First-principles data

Compound & Space group & Case & Theory & Remark & Result & measured \\
\hline
Ba1 O3 Ta1 & Pm-3m, No. 221 & - & RPBE & - & density of states within about 0.2 eV of the Fermi level 0.253 states/eV per atom & - \\
Al1 Ga1 O3 & R3m, No. 160 & (11-20) plane strained biaxially by -1.6% & HSE06@PBE & - & calculated band gap 4.8 eV & Al1 Ga1 O3 (alloy, R-3c): band gap = 6.45 eV (film, XPS energy-loss onset) \\
O6 Si2 Ti1 & C2, No. 5 & in the unit cell of Si2GeO6 & WC & - & hole mass (harmonic mean over directions) 2.021 m_e & - \\
Hf1 Nb2 O8 Zr1 & P422, No. 89 & in the unit cell of HfZrTi2O8 & PBE & doubtful & density of states within about 0.4 eV of the Fermi level 0.575 states/eV per atom & - \\
Se1 Ti1 & Pm-3m, No. 221 & - & PBEsol & - & density 6.696 g/cm³; mean distance to the nearest neighbour 2.734 Å; lattice constant a 3.157 Å; mean distance from the Se site to its 2 nearest neighbours 2.734 Å & - \\
Zr4AgCu & C2/m & +2.25% uniaxial strain along [010] & r²SCAN & - & density of states within about 0.2 eV of the Fermi level 0.606 states/eV per atom; energy relative to the unstrained cell 3.322 meV/atom; uniaxial stress, positive in tension 2.346 GPa & - \\
Ge3 Pb1 Si2 & I-4m2, No. 119 & - & AM05 & without LO-TO splitting & highest zone-center phonon frequency 371 cm-1 & - \\
AlSc3O6 & R3 & - & PBEsol & doubtful: it includes the strain energy of another functional's geometry & formation energy -3.5 eV/atom & - \\
layered hexagonal AlN & P63/mmc & started as P63/mmc & r²SCAN & - & volume 10 Å³/atom & AlN (P63mc): volume = 10.43 Å³/atom (diffraction) \\
As1 Ga3 In1 N3 & P3m1, No. 156 & - & PBEsol & - & density of states within about 0.2 eV of the Fermi level 0.121 states/eV per atom & - \\
Cd1 Cu2 Sn1 & P-6m2, No. 187 & +2.4% (11-20) biaxial strain, out-of-plane dimension fixed & PBE & - & mean distance to the nearest neighbour 2.660 Å; shortest distance from Sn to its first shell of neighbours 2.766 Å; longest distance from Sn to its first shell of neighbours 2.769 Å & - \\
Ni1 Pd1 Ru1 Si6 & P3m1, No. 156 & - & vdW-DF-C09 & - & volume 15 Å³/atom & - \\
La1 Li1 O6 Sn2 & P4/mmm, No. 123 & - & PBEsol & - & mean electron effective mass 0.23 m_e & - \\
H4 Ni1 Zn2 & Cmmm, No. 65 & - & PET-OMat-S (machine-learned potential) & without LO-TO splitting & highest zone-center phonon frequency 1886 cm-1 & - \\
Cl2 Li1 Na1 O8 & Amm2, No. 38 & (100) plane strained biaxially by +1.2% & PBE & - & energy relative to the unstrained cell -0.080 meV/atom; mean in-plane stress, positive in tension 0.349 GPa & - \\
Hf4Ti3N7 & C2/m & -2% uniaxial strain along [010] & SCAN & - & density of states within about 0.4 eV of the Fermi level 0.351 states/eV per atom & - \\